DFT (PBE) predicts that a Ga atom occupying a Si lattice site in 3C-carborundum (1 out of 16) (remark: doubtful) has a total spin moment per cell of 0.262 μ_B and a maximum local spin moment of 0.017 μ_B.
Stillinger-Weber (force field) predicts that Zn₂CdHgSe₄ in No. 111 has a transverse elastic wave velocity in the polycrystal of 2.026 km s⁻¹ and a Debye characteristic temperature from elastic data of 230.1 K.
AM05 predicts that MgZn3O4 in Amm2 has a V/N of 12.5 Å³/atom.
rev-vdW-DF2 predicts that a freestanding sheet of Ge₂Sc₂Se₅ in No. 164 (1 monolayer) has an IP of 6.06 eV.
PBEsol+D3(BJ) gives Ga₄TeSeS₂ in No. 8 a calculated bandgap energy of 0.93 eV.
r2SCAN meta-GGA gives a neutral N vacancy (next to 3 Hf and 3 Zr) in Hf₃Zr₂N₅ in No. 12 (30-atom supercell) a D(E) averaged from about 0.4 eV below to about 0.4 eV above E_F of 0.330 states/eV per atom.
PBE+D3 predicts that indium gallium zinc oxide(112̄0) in No. 160 (6.7 Å thick film) has an IP of 6.31 eV.
HSE06@PBE predicts that In₂AlSb₃(100) in No. 119 (9.2 Å thick film) has a calculated bandgap energy of 1.32 eV.
r2SCAN meta-GGA gives the (001) surface of Ta2NbGe6 in C222 (6.8 Å film) a D(E) averaged from about 0.2 eV below to about 0.2 eV above E_F of 0.908 states/eV per atom.
DFT-LDA predicts that a (110) film of Au (about 9 Å thick, with Ag for the outermost Au) has a D(E) averaged from about 0.2 eV below to about 0.2 eV above E_F of 0.326 states/eV per atom.
RPBE predicts that TaNb₃Ru₄(010) in No. 65 (18.0 Å thick film) has a D(E) averaged from about 0.2 eV below to about 0.2 eV above E_F of 0.875 states/eV per atom.
DFT-LDA gives a (100)-oriented film of cobalt monoaluminide (≈8-Å-thick layer with the outermost Al substituted by Ga, indices in the ordered crystal's lattice basis) a D(E) averaged from about 0.2 eV below to about 0.2 eV above E_F of 1.112 states/eV per atom, an electron spin polarization in an energy window around E_F of -46.70 % and a maximum local spin moment of 1.079 μ_B.
Experiment gives the (110) surface of ZnSe (F-43m) an electron affinity of 4.12 eV ((110) face, photoemission ionisation energy minus band gap). DFT (PBE) gives cubic zinc monoselenide(110) (8.1 Å thick film) an electron affinity of 3.88 eV.
HSE06 hybrid DFT predicts that a Hf atom occupying a Zr lattice site in zirconium silicon sulfide in No. 129 (biaxial ε_∥ = -2.4% on (001), doping level 1/8) has a calculated ε(lowest unoccupied) − ε(highest occupied) of 0.000 eV.
PET-OMat-S (machine-learned potential) predicts that Ta₂VC₃ in No. 139 has an elastic stiffness c44 of 154.2 GPa.
r2SCAN+rVV10 predicts that Ge₅Si(112̄0) in No. 156 (slab thickness 8.1 Å, H-passivated) has an electron affinity of 3.37 eV.